Computed values

| crystal | symmetry | system | theory | remark | result | expt. |
|---|---|---|---|---|---|---|
| MgAgAs | F-43m, #216 | - | hybrid DFT (HSE06) | - | calculated E_g (direct) 0.17 eV | - |
| KRhBi | P4/nmm, #129 | - | DFT (r2SCAN) | - | formation enthalpy -0.27 eV atom⁻¹ | - |
| NbMo2Ge | P4_2/mmc, #131 | - | phonons alone in r2SCAN, at 300 K | - | r2SCAN electron mean free path at 300 K 5.8 nm | - |
| AgNbO2F2 | Pc, #7 | - | the Bethe-Salpeter equation (on r2SCAN's bands) | - | E_b^BSE (lowest singlet exciton) 0.987 eV; energy spacing from the lowest singlet exciton (S_1) to the first nondark one 0.000 meV; ΔE_ST 111.8 meV | - |
| Ba3I5Cl | Amm2 | - | r2SCAN+rVV10 | without LO-TO splitting | ω_max(Γ) 120 1/cm | - |
| SrGa | Cmcm, #63 | - | PBEsol with the coupling to phonons | - | electronic specific heat coefficient γ 6.61 mJ/(mol K²) | - |
| Fe3Si | Pm-3m | - | DFT (r2SCAN) | - | volume increase of the magnetic state relative to the nonmagnetic state 12.86 %; magnetic deformation proxy 2.42 % | - |
| GaGeSe | P6_3mc, #186 | - | r2SCAN+rVV10, averaged at 300 K | - | average hole effective mass 0.39 mₑ | - |
| CaSnN2 | R-3m, #166 | - | hybrid DFT (HSE06) | - | calculated band-gap energy 2.84 eV | band gap = 2.3 eV (UV-vis diffuse reflectance) |
| BiB2O4F | P32 | - | hybrid DFT (HSE06) | - | magnetic moment 0.00 Bohr magnetons per atom | - |
| tetragonal KBiTi2O6 | P4mm | - | DFT (r2SCAN) | - | density 6.15 g/cm3; cohesion energy 5.57 eV atom⁻¹ | K0.5Bi0.5TiO3 (alloy, tetragonal, P4mm): density = 5.77 g/cm³ (ceramic, 298 K, X-ray density, powder XRD Rietveld) |
| ZrTi3C4 | Pm-3m, #221 | - | time-dependent r2SCAN | - | energy of the dominant peak in the electron energy-loss spectrum from time-dependent DFT 23.0 eV | - |
| CaMgGa | P-62m, #189 | - | DFT (r2SCAN) | - | hyperbolic bandwidth 0.00 eV; chroma C* 3; color coordinate L* 82; a* (redness/greenness) 3; b* component in CIE L*a*b* color space 0.00; plasma energy (minimum over polarisation directions) 3.31 eV | - |
| ZrOSe | P213 | - | r2SCAN+rVV10 | - | calculated band-gap energy 2.33 eV | - |
| Ca3FeAs3 | Pnma, #62 | - | DFT (r2SCAN) | - | formation enthalpy -1.09 eV atom⁻¹ | - |
| CaThNb2O8 | C2, #5 | - | DFT (r2SCAN) | - | formation enthalpy -3.39 eV atom⁻¹ | - |
| CdSc2Se4 | Fd-3m | - | the Wannier-Mott model (on r2SCAN's masses and permittivity) | - | Wannier exciton Bohr radius a_X 29.2 Å; Wannier-Mott exciton binding energy 0.032 eV | - |
| LiThSb2 | P4/nmm, #129 | - | DFT (PBEsol) | - | electron-phonon resistivity at 300 K 21.4 uOhm cm | - |
| GaSeI | Pmn2_1, #31 | - | HSE06+D3 | - | calculated E_g (direct) 2.08 eV; density 5.18 g/cm3; energy above the convex hull of competing phases -17 meV/atom | GaSeI (phase not stated): density = 4.23 g/cm³ |
| LiC | Cmcm, #63 | - | DFT (r2SCAN) | - | density 1.90 g/cm3; energy above the convex hull of competing phases 158 meV/atom; cohesion energy 4.53 eV atom⁻¹; density of states at the Fermi level 0.17 per eV per atom | LiC (orthorhombic, Immm): density = 1.3 g/cm³ |
| Rb2LiCoF6 | Fm-3m, #225 | - | r2SCAN+U | - | formation enthalpy -2.78 eV atom⁻¹ | - |
| K4TiSe4 | Pnma, #62 | - | r2SCAN+rVV10 | - | V/N 32.3 Å³/atom | - |
| Sc3BeC4 | Immm, #71 | - | DFT (r2SCAN) | - | highest zone-centre vibrational wavenumber excluding the longitudinal-optical (LO) shift 1151 1/cm; wavenumber of the softest optical phonon 181 1/cm; root-mean-square vibrational frequency 490 1/cm | - |
| Na3AlP2 | Ibam, #72 | - | HSE06+D3 | - | calculated band-gap energy 2.29 eV | - |
| Zr4P3Te | P6_3/mmc, #194 | - | DFT (r2SCAN) | - | density 6.08 g/cm3; energy above the convex hull of competing phases 37 meV/atom; cohesion energy 5.83 eV atom⁻¹; density of states at the Fermi level 0.34 per eV per atom | - |
| Hg3SbS4Cl | R3m, #160 | - | r2SCAN+rVV10 | - | V/N 26.5 Å³/atom | - |
| Sr2Mg2Au | Immm, #71 | - | DFT (PBEsol) | - | formation enthalpy -0.27 eV atom⁻¹ | - |
| Y4C4I3Br | Cm, #8 | - | r2SCAN+rVV10 | - | formation enthalpy -1.12 eV atom⁻¹ | - |
| Cs3Nb2Cl15 | P-1, #2 | temperature: 300, bands: hse06, carriers: holes, doping: 19 | strained cells' levels (r2SCAN, without spin-orbit coupling) | - | hole deformation potential 0.3 eV | - |
| ZrSiS4 | C2/m | - | hybrid DFT (HSE06) | - | calculated E_g (direct) 1.99 eV | - |
| Na2TlLuO4 | P2/c | - | DFT (r2SCAN) | - | shear modulus of elasticity 52 GPa; modulus of elasticity in tension 129 GPa | - |
| K2ZnSnSe4 | I-4, #82 | - | DFT (r2SCAN) | - | energy above the convex hull of competing phases 12 meV/atom | - |